Simulation summary

With PBEsol, we obtain for As2CuTb (P4/nmm, No. 129) (under biaxial strain of +1.5% in the (001) plane) a V/N of 18.2 Å3/atom. Measurements on unstrained As2CuTb (P4/nmm) find a volume of 18.83 Å³/atom (293 K, diffraction). Calculations on CCuNO (R-3, No. 148) with rev-vdW-DF2 yield a V/N of 12.8 Å3/atom.